{"compound": "CBr4", "space_group": "I-42m", "system": "at 1 GPa", "lab value": "CBr4 (C2/c) at ambient pressure: volume = 31.88 Å³/atom (diffraction)", "method": "HSE06+D3", "volume [Å³ per atom]": 29}
{"compound": "ScCr5", "space_group": "C2/m", "method": "MACE-MPA-0 (machine-learned potential)", "volume [Å³ per atom]": 13}
{"compound": "tetragonal zircon BiVO4", "space_group": "I41/amd", "system": "-1.6% biaxial strain in the (100) plane", "lab value": "unstrained BiVO4 (I41/amd): volume = 14.63 Å³/atom (diffraction)", "method": "MACE-MPA-0 (machine-learned potential)", "volume [Å³ per atom]": 14}
{"compound": "alpha-Bi2SeO5", "system": "+3% biaxial strain in the (010) plane", "lab value": "unstrained Bi2SeO5 (Aem2): volume = 15.91 Å³/atom (293 K, diffraction)", "method": "r2SCAN+D3(BJ)", "volume [Å³ per atom]": 16}
{"compound": "Rb2CoF6", "space_group": "Fm-3m", "lab value": "volume = 16.82 Å³/atom (diffraction)", "method": "MACE-MPA-0 (machine-learned potential)", "volume [Å³ per atom]": 18}
{"compound": "Sr2TiSnO6", "space_group": "Fm-3m", "method": "SevenNet-0 (machine-learned potential)", "volume [Å³ per atom]": 13}
{"compound": "CoNiV2Sb4", "space_group": "P-31m", "method": "PET-OMat-S (machine-learned potential)", "volume [Å³ per atom]": 18}
{"compound": "PtAgF6", "space_group": "R-3", "method": "GGA-PBEsol", "volume [Å³ per atom]": 14}
{"compound": "Po2As2Se", "space_group": "R-3m", "method": "PET-MAD-S 1.6+D3(BJ) (machine-learned potential)", "volume [Å³ per atom]": 27}
{"compound": "Pt5Sn2", "space_group": "P4/mmm", "system": "+1% uniaxial strain along [110]", "method": "r²SCAN", "volume [Å³ per atom]": 18}
{"compound": "BaSrMg2Si2", "space_group": "P4mm", "system": "-1.2% uniaxial strain along [100]", "method": "MACE-MPA-0 (machine-learned potential)", "volume [Å³ per atom]": 27}
{"compound": "In5Ga2N7", "space_group": "R3m", "method": "SG4", "volume [Å³ per atom]": 14}
{"compound": "SrV2MoO8", "space_group": "C2/m", "method": "r²SCAN", "volume [Å³ per atom]": 15}
{"compound": "SrGaTaO5", "space_group": "C2/c", "system": "+0.75% uniaxial strain along [010]", "method": "HSE", "volume [Å³ per atom]": 14}
{"compound": "Hf2Zr2Se7Te", "space_group": "Pm", "system": "-0.75% uniaxial strain along [100]", "method": "r2SCAN+D3(BJ)", "volume [Å³ per atom]": 26}
{"compound": "AgCuAu2Sn2", "space_group": "Immm", "method": "r²SCAN", "volume [Å³ per atom]": 19}
{"compound": "Na2HgSnS2Te2", "space_group": "Fmm2", "method": "r²SCAN", "volume [Å³ per atom]": 32}
{"compound": "cubic perovskite SrFeO3", "space_group": "Pm-3m", "method": "CHGNet 0.3.0 (machine-learned potential)", "volume [Å³ per atom]": 12}
{"compound": "Rh3ReAs4", "space_group": "Pm", "system": "-1% biaxial strain in the (001) plane", "method": "HSE", "volume [Å³ per atom]": 15}
{"compound": "Ru5Ni4", "space_group": "I4/mmm", "method": "r²SCAN", "volume [Å³ per atom]": 12}
{"compound": "Ga5AlN2As4", "space_group": "Cm", "system": "+1.5% uniaxial strain along [001]", "method": "PET-OMAD-S (machine-learned potential)", "volume [Å³ per atom]": 18}
{"compound": "NaGaTe2", "space_group": "P-4m2", "method": "HSE", "volume [Å³ per atom]": 34}
{"compound": "Cr3Mo3Si2", "space_group": "R-3", "method": "BLYP", "volume [Å³ per atom]": 14}
{"compound": "Fe5CoPd2Ni2", "space_group": "P4/mmm", "system": "+1% biaxial strain in the (001) plane", "method": "HSE", "remark": "doubtful: it relaxed to a cell whose proportions differ from the given one's by over 8%", "volume [Å³ per atom]": 13}